Calculated properties

HSE06+D3(BJ) run on monoclinic ordered GaPSe1.5Te1.5 [P2/m, No. 10] finished: calculated band gap = 0.00 eV
HISS+SOC run on Ag2CuIn9 [C2/m] finished: calculated band gap = 0.00 eV
r2SCAN run on rhombohedral ordered GeS0.25Se0.25Te0.5 [R3m, No. 160], R3m order with 10% unlike pairs finished: calculated band gap = 0.18 eV
HISS run on orthorhombic AgAuIn4 [Pmma, No. 51] finished: calculated band gap = 0.00 eV
GW (G0W0@PBE) run on triclinic HgGaBr4 [P-1, No. 2], +1.5% biaxial strain in the (001) plane finished: calculated band gap = 4.20 eV
HSE06 run on tetragonal tungsten(IV) oxide [I41/amd, No. 141] finished: calculated band gap = 0.00 eV
r2SCAN run on orthorhombic Fe14AlSn [Cmmm, No. 65], -2% biaxial strain in the (010) plane finished: calculated band gap = 0.00 eV
HSE06 run on Be4Zn2Se5Te [P3m1], +1% biaxial strain in the (0001) plane finished: calculated band gap = 2.87 eV
HSE06 run on rhombohedral KClF6 [R-3m, No. 166], -0.8% biaxial strain in the (11-20) plane finished: calculated band gap = 4.44 eV
HSE06 run on orthorhombic V2Pd3Pt3 [Fmmm, No. 69] finished: calculated band gap = 0.00 eV
DD-r2SCANH run on monoclinic Ba2GeSe4 [P21/m, No. 11], +3% biaxial strain in the (100) plane finished: calculated band gap = 2.94 eV
DD-PBE0+SOC run on tetragonal carbon bisulfide [P42/mnm, No. 136] finished: calculated band gap = 4.88 eV
mTASK run on magnesium metagermanate ilmenite, +1% uniaxial strain along [0001], other dimensions held finished: calculated band gap = 6.30 eV; vs experimental value: unstrained MgGeO3 (Pbca): optical gap 5.68 eV (polycrystal, 295 K, diffuse reflectance)
GW (G0W0@r2SCAN) run on tetragonal Al3PAs2 [I-4m2, No. 119], on the lattice of Ga3PAs2 finished: calculated band gap = 2.27 eV
GW (G0W0@r2SCAN) run on triclinic La4Ta2O11 [P-1, No. 2] finished: calculated band gap = 4.86 eV
PBEsol run on tetragonal Cs2CrClBr5 [I4mm, No. 107], -1.2% biaxial strain in the (001) plane finished: calculated band gap = 0.00 eV